Q: What does r2SCAN+rVV10 give for NbTe₂ (niobium(IV) telluride) [Fd3̄m, #227]?
A: The average volume per atom is 27 A^3/atom.
Experiment gives NbTe2 (C2/m) a volume of 26.20 Å³/atom (diffraction).

Q: What does r2SCAN+rVV10 give for BaB₂Se₄ [I4/m, #87]?
A: The density is 4.84 g/cm^3, the formation energy ΔEcp relative to the most competing phases is 51 meV per atom and the cohesive energy is 4.48 eV atom⁻¹.

Task: estimate the evGW0 from r2SCAN result for GaGeP [Pmn2₁, #31].
Answer: minimum direct band gap (evGW0) 1.71 eV

Task: estimate the DFT-r2SCAN result for CeMg2Si2-type BaPd₂As₂.
Answer: ρph(300 K) along the most conductive axis 23.04 μΩ-cm, ρ_max/ρ_min over crystal directions 2.25, r2SCAN electron-phonon resistivity at 77 K in the Ziman approximation 5.73 μΩ-cm, temperature coefficient of the phonon-limited resistivity at room temperature in r2SCAN 0.347 % per K, Drude momentum relaxation time at room temperature calculated with r²SCAN 9.6 fs and intraband plasma energy at the r2SCAN level 4.24 eV

Q: What does r2SCAN, at 0 K, by one route give for Ba₂Nb₂O₇ [Cmc2₁, #36]?
A: The Ps is 33.2 μC cm⁻².

Task: estimate the DFT-PBEsol result for RbCl [F-43m].
Answer: maximum longitudinal piezoelectric stress coefficient 0.21 C/m2, hydrostatic charge constant (dh) 0.0 pC/N, maximum thickness-mode coupling k_t² for longitudinal bulk acoustic waves 9.2 %, highest e31,f of a substrate-clamped film 0.24 C/m2 and max. harvester FoM e31,f²/ε 1.7 GPa

Q: What does DFT-r2SCAN give for Zn₂(SO₄)S [C2/m, #12]?
A: The ΔEf is -1.4 eV atom⁻¹.

Q: What does r2SCAN+D4 give for HfTi₂S₆ [C2/m, #12]?
A: The ΔEf is -1.6 eV atom⁻¹.

Q: What does DFT-PBEsol give for Li2Mg2Ga5Al [P4/mmm]?
A: The ΔEf is -0.2 eV atom⁻¹.

Q: What does DFT-PBEsol give for LuNiSn₄ [Cmcm, #63] (wavelength: 633, thickness: 10)?
A: The b* component in CIE L*a*b* color space is 5, the C* is 5, the solar absorptance of a flat surface is 34 %, the visible light transmittance of a film 10 nm thick is 16 %, the energy width of the hyperbolic regime is 0.00 eV and the polarization-dependent reflectance difference (633 nm) is 4 points.

Task: estimate the DFT (LDA) result for NbTe [Fm-3m].
Answer: net magnetic moment μ 0.0 Bohr magnetons per atom

Task: estimate the r2SCAN+rVV10 result for NaTh₂Se₄S₂ [Immm, #71].
Answer: density 6.23 g/cm^3, formation energy ΔEcp relative to the most competing phases 6 meV per atom, cohesive energy 5.14 eV atom⁻¹ and DOS at EF 0.07 per eV per atom

Q: What does DFT-r2SCAN give for Na2B3C3 [P-62m]?
A: The net magnetic moment μ is 0.0 Bohr magnetons per atom.

Q: What does r2SCAN+rVV10 give for K₃V(O₂)₄ (potassium tetraperoxovanadate(V)) [I4̄2m, #121]?
A: The density is 2.96 g/cm^3, the formation energy ΔEcp relative to the most competing phases is 140 meV per atom and the cohesive energy is 4.03 eV atom⁻¹.

Task: estimate the DFT-r2SCAN result for MoCoP [P4/nmm].
Answer: ΔEf -0.5 eV atom⁻¹

Q: What does DFT-r2SCAN give for Ba2HfNbN4 [P4mm]?
A: The net magnetic moment μ is 0.0 Bohr magnetons per atom.

Q: What does DFT-HSE06 give for IrI₂Cl [C2/m, #12]?
A: The computed Eg is 2.3 eV.

Task: estimate the DFT-r2SCAN result for Zn3Ga2Al [P63/mmc].
Answer: ΔEf 0.1 eV atom⁻¹

Q: What does Boltzmann equation in PET-OMAD (on a structure that the potential relaxed and DFT didn't) give for BiRhO3 [R3c] (temperature: 300)?
A: The cutoff MFP giving half of the total lattice thermal conductivity at room temperature by the BTE with a machine-learned force field is 68.5 nm.

Task: estimate the DFT-r2SCAN result for Na₂Ca₂Br₃Cl₃ [R3, #146].
Answer: net magnetic moment μ 0.0 Bohr magnetons per atom

Task: estimate the DFT-r2SCAN result for Ba2O(O2) [P4mm].
Answer: density 5.54 g/cm^3, formation energy ΔEcp relative to the most competing phases 15 meV per atom and cohesive energy 4.86 eV atom⁻¹

Task: estimate the DFT-HSE06 result for CuAlSi2As4 [I-4].
Answer: computed Eg 1.4 eV

Task: estimate the DFT-r2SCAN result for CaZrS₂ [R3̄m, #166].
Answer: computed Eg 0.0 eV

Task: estimate the r2SCAN+rVV10 result for Cs₂Mo₃Te₃ [P6̄m2, #187].
Answer: net magnetic moment μ 0.0 Bohr magnetons per atom

Task: estimate the isotropic Eliashberg theory in r2SCAN result for Ir₂BeSi [Fm3̄m, #225].
Answer: isotropic Eliashberg Tc (r2SCAN) 0.0 K

Q: What does DFT-r2SCAN give for KCu7Se8 [I-4m2]?
A: The density is 5.44 g/cm^3, the formation energy ΔEcp relative to the most competing phases is 48 meV per atom, the cohesive energy is 3.29 eV atom⁻¹ and the DOS at EF is 0.82 per eV per atom.

Q: What does a calculation of effective masses (r2SCAN on HSE06's structure, without spin-orbit coupling) give for YSbO4 [P2/c]?
A: The energy separation between the VBM and the opposite-spin valence band edge is 0.00 eV.

Q: What does r2SCAN+rVV10 give for HgGaBSe4 [I-4]?
A: The computed Eg is 1.4 eV.

Task: estimate the DFT-HSE06 result for K₂Ga₂As₂O₇ [Imm2, #44].
Answer: computed Eg 4.8 eV

Task: estimate the DFT (LDA) result for LiBiSb [F4̄3m, #216].
Answer: net magnetic moment μ 0.0 Bohr magnetons per atom

Task: estimate the r2SCAN+rVV10 result for PbHfO₃ (lead hafnium oxide) [R3c, #161].
Answer: net magnetic moment μ 0.0 Bohr magnetons per atom

Q: What does derived from perturbation theory for the dielectric response (r2SCAN) give for Lu2(CN2)Br4 [C2/m]?
A: The partial birefringence nγ − nβ is 0.259.